Simulation summary

ZnSn5 (Cmmm) / WC / DOS within ~0.2 eV of E_F 0.522 states/eV per atom
ZrCuSn (P6₃mc), under biaxial strain of +0.5% in the (0001) plane / DFT-HSE06 / calculated VBM–CBM gap 0.00 eV
Ti₄MoAl₃ (I4/mmm) / DFT-PBEsol / lowest optical phonon frequency at Γ (imaginary shown as negative) 147.5 1/cm / phonon-induced electrical resistivity parallel to the basal plane at room temperature 91.70 uOhm cm / c-axis resistivity due to electron-phonon scattering at room temperature 108.3 uOhm cm / λ 0.452 / mean free path of electrons at room temperature 2.479 nm
BeTe (P4₂/mnm) / DFT (LDA) (remark: without LO-TO splitting) / highest Γ-point phonon frequency 525 1/cm; vs lab value: BeTe (F-43m): highest zone-centre phonon = 461 cm⁻¹ (film, Raman scattering)
Zn₃HgSe₄ (Amm2) / DFT-r2SCAN / density 5.781 g cm⁻³ / average nearest-neighbor distance ⟨d_NN⟩ 2.469 Å / cell length a 4.098 Å / b 9.808 Å / unit cell dimension c 10.19 Å / mean interatomic distance between mercury and its 4 nearest neighbouring atoms 2.643 Å
La₃BiO₃ (C2/m) / DFT-HSE06 (remark: without LO-TO splitting) / highest Γ-point phonon frequency 466 1/cm
Cs₂CaMgBi₂ (P4̄m2) / PET-MAD-S 1.6 (machine-learned potential) (remark: without LO-TO splitting) / highest Γ-point phonon frequency 200 1/cm
Li₄BaSb₂ (R3̄m) / DFT-PBEsol / formation energy -0.80 eV per atom
W₂AuPd₃ (Pmm2) / EAM (force field) (remark: without LO-TO splitting) / highest Γ-point phonon frequency 175 1/cm
HfSc₃Ta₄Ga₄ (I4mm) / DFT-r2SCAN / cell length a 5.555 Å / unit cell dimension c 14.91 Å / density 9.498 g cm⁻³ / average nearest-neighbor distance ⟨d_NN⟩ 2.804 Å / distance from scandium to the closest atom in its first coordination shell 2.830 Å / first-shell Sc bond distance (max.) 2.897 Å
Hf₂MnVPt₄ (Cmmm) / PET-OMat-S (machine-learned potential) / lowest optical phonon frequency at Γ (imaginary shown as negative) 74.68 1/cm
Mg₂HfPt₃ (P4/mmm) / DFT-HSE06 / atomic volume 16.7 Å^3/atom
YZrInGa (P4mm) / DFT-r2SCAN / atomic volume 22.1 Å^3/atom
PtAu3 (Pmm2) / DFT-r2SCAN / atomic volume 16.9 Å^3/atom
MgCd₃SSe₃ (R3m), (0001) plane strained biaxially by +2%, remaining dimensions unchanged / DFT-r2SCAN / calculated E_g^dir 1.335 eV
SrPtP₂ (P2/m), fixed SrPtAs₂ cell / OFR2 / DOS within ~0.2 eV of E_F 0.119 states/eV per atom